Simulation summary

crystal; symmetry; case; lab value; theory; remark; result
hexagonal FeBaO3; -; -; FeBaO3 (R3m): volume 13.08 Å³/atom (293 K, diffraction); r²SCAN+rVV10; -; volume 12.3 Å3/atom
CuScSnS3; Cmc21; -; -; HSE06+D3; -; formation energy from the elements -1.17 eV per atom
TiBaN2; P4/nmm, no. 129; -; -; r2SCAN; -; formation energy from the elements -1.52 eV per atom
Be2Si2AsP3; C2, no. 5; Rh incorporated on the Si sublattice (Rh_Si); -; r²SCAN, against HSE06's band edges; -; "E_C − E_D 1.02 eV; acceptor transition level relative to the valence band maximum 1.21 eV; depth of the deepest CTL from the closest band edge 0.66 eV"
AuZn15O12S4; Cm, no. 8; -; -; r2SCAN; the magnetic order is undecided; magnetic moment 0.03 Bohr magnetons per atom
wurtz-stannite CdCu2SiS4; -; -; density 4.27 g/cm³ (orthorhombic, X-ray density); r2SCAN; -; "density ρ 4.30 g/cm3; energy relative to competing phases -17 meV per atom; energy of cohesion 3.81 eV per atom"
GaNi9Sr2; Cmmm, no. 65; (111) face; -; r2SCAN; -; specific surface energy 1.52 J/m2
CrGe; P213, no. 198; (100) face; -; r2SCAN; -; WF 4.31 eV
CoFe6Ge; R-3m, no. 166; (01-15) face; -; r2SCAN; -; specific surface energy 2.27 J/m2
ZrHf4N5; I4/m, no. 87; neutral vacant N site (Va_N); -; r2SCAN; -; change in net spin moment caused by a single vacancy 0.00 μ_B
half-Heusler BiPtY; -; temperature: 300; -; r²SCAN+rVV10; "without scattering by electrons; metallic, and in good metals electrons carry most of the heat; the lattice part leaves out scattering by electrons, so may be too high"; "phonon thermal conductivity κ_ph in the direction where it is highest, from the Boltzmann equation with r2SCAN at 300 K 7.18 W/m·K; isotope-pure κ_ph at T = 300 K, averaged over directions (BTE, r2SCAN) 7.20 W/m·K; κ_L along a at 300 K (BTE, r2SCAN) 7.18 W/m·K; b-axis κ_l at T = 300 K obtained by solving the BTE with the r²SCAN functional 7.18 W/m·K; κ_L,c(300 K) from DFT (r2SCAN) + phonon BTE 7.18 W/m·K"
O3-NaScO2; R-3m; -; -; r2SCAN; -; "ε_STH − ε_VBM 1.36 eV; E_ST (hole) 0.361 eV"
anti-bixbyite Zn3N2; -; -; -; DD-RSH-CAM with spin-orbit coupling; -; theoretical bandgap difference (lowest direct − fundamental, DD-RSH-CAM) 0.00 eV
Mg2BO3F; Pnma, no. 62; -; -; r2SCAN; -; bulk modulus B_0 132 GPa
Co9S8; Fm-3m; -; formation enthalpy -197 kcal/mol (298 K); r2SCAN; -; formation energy from the elements -0.43 eV per atom
Ba4As3; I-43d, no. 220; -; -; r2SCAN; -; volume 35.5 Å3/atom